Calculated properties

crystal	symmetry	case	functional	calculated E_g^dir [eV]	observed
KTlSe3	Cmc21	-	WC	0.567	-
Na3Sr2CaSb2Bi	Amm2	(0 1 0) slab, film 7.0 angstroms in thickness	HSE06	0.648	-
Tl4InBr5	I4/m	(110) surface, 22.0 Å film	vdW-DF2	2.065	-
TaOsSb	F-43m	(1 1 0) slab, film 10.9 angstroms in thickness	HSEsol	0.450	-
ordered Cd0.25Zn0.75S	Cm	-	HSE06	2.872	Cd0.25Zn0.75S (alloy, P63mc): band gap 3.2 eV (film, optical absorption)
CuIrS2	R-3m	(11-20) slab, film 7.1 angstroms in thickness	r²SCAN	0.535	-
lapieite (CuNiSbS3)	-	-	HISS	2.177	-
ScAgSnS3	Cmcm	(010) surface, 20.5 Å film	HISS	2.275	-
Mg2CdZn2S5	I-4m2	(1 0 0) slab, film 5.9 angstroms in thickness	HSEsol	3.316	-
ordered Ba0.8Ca0.2Te	R-3m	(11-20) slab, film 4.8 angstroms in thickness	HSE06	3.114	-
RbCaCl3	P4/mbm	-	HSE12	7.069	-
CsZnI3	C2/m	(001) surface, 12.3 Å film	HSE06	4.498	-